According to DFT (PBEsol), Pt2CuAl (P4/mmm) has an average volume per atom of 13.6 Å³ per atom.

At the DFT (LDA) level, V3Mo3Ge2Si (P-62m) shows an average volume per atom of 13.9 Å³ per atom.

At the PET-OMat-S (machine-learned potential) level, Mg4PtCuGe2 (P-6m2) shows an average volume per atom of 17.9 Å³ per atom.

According to PET-OMAD-S (machine-learned potential), Ta2Nb4Mo3W3 (I4/mmm) has a polycrystalline shear wave velocity of 2.101 km/s and a Debye temperature from elastic constants of 277.6 K.

According to DFT (PBEsol), SrNi2F6 (P-31m) has a lowest Γ-point phonon frequency excluding acoustic modes (imaginary reported as negative) of 102.9 1/cm.

According to DFT (PBEsol), NaBiSe2 (R-3m) (using the NaErSe2 cell parameters) has a calculated direct band gap of 1.153 eV.

According to r2SCAN-L, Mg2LaZn3 (P6/mmm) has an E_f of -0.23 eV atom⁻¹.

According to DFT (PBEsol), Zr3HfCu2 (P4/mmm) has a compression modulus of 118 GPa.

At the DFT (PBEsol) level, cubic ReO3 (Pm-3m) (at 3 GPa) shows an average volume per atom of 13.0 Å³ per atom. Experiment gives ReO3 (Pm-3m) at ambient pressure a volume of 13.02 Å³/atom (diffraction).

At the r2SCAN+D3(BJ) level, MgH4O2Br2 (C2/m) (using the MgH4O2I2 cell parameters) (remark: without LO-TO splitting) shows a top zone-centre optical mode of 3687 1/cm.

According to DFT (r2SCAN), TaRu5 (P-62m) has a unit-cell edge length a of 4.756 Å, a c of 4.347 Å, a D_calc of 13.38 g/cc and an average nearest-neighbour interatomic distance of 2.682 Å.

According to M11-L, Ca2AuSb (Fm-3m) (using the Ca2AuBi cell parameters) has a calculated VBM–CBM gap of 0.84 eV.

According to r2SCAN+rVV10, WRhNi4 (F-43m) has an E_f of -0.05 eV atom⁻¹.

At the DFT (PBEsol) level, CuIn2AsS2 (I-4m2) shows a lowest Γ-point phonon frequency excluding acoustic modes (imaginary reported as negative) of 44.17 1/cm and a lattice thermal conductivity perpendicular to the c axis at 300 K of 7.161 W m-1 K-1.

At the MACE-MPA-0 (machine-learned potential) level, K3NbO4 (I4/mmm) shows an average volume per atom of 16.8 Å³ per atom.

According to rMGGAC, Ba4PtP (P2/m) (+1% biaxial strain in the (010) plane) has a N(E) within ~0.2 eV of EF of 0.605 states/eV per atom.

At the MACE-MPA-0 (machine-learned potential) level, Ti6Nb3NiPd2 (Cmmm) shows a compression modulus of 140 GPa.

According to DFT (LDA), LaMnSi2 (Cmcm) has a magnetic moment per atom of 0.49 Bohr magnetons per atom. Experimentally, it has a saturation moment per atom of 0.45 μB (powder, 4.2 K, magnetisation extrapolated to infinite field).

At the MACE-MPA-0 (machine-learned potential) level, Rh2CuInB (P4/mmm) shows an average volume per atom of 13.8 Å³ per atom.

At the DFT (PBEsol) level, Al5As2Sb3 (R3m) (remark: without LO-TO splitting) shows a top zone-centre optical mode of 363 1/cm.

At the evGW0@PBEsol level, BeCd3S4 (I-42m) shows a calculated direct band gap of 2.753 eV.

At the DFT (PBEsol) level, InGa2B2Bi5 (R3m) shows a compression modulus of 49 GPa.

At the DFT (PBEsol) level, CaAu2AgZn2 (P-3m1) (-1% biaxial strain in the (0001) plane) shows a calculated VBM–CBM gap of 0.00 eV.

At the PET-OMAD-S (machine-learned potential) level, Ti3Mo2Rh (P4/mmm) (remark: without LO-TO splitting) shows a top zone-centre optical mode of 291 1/cm.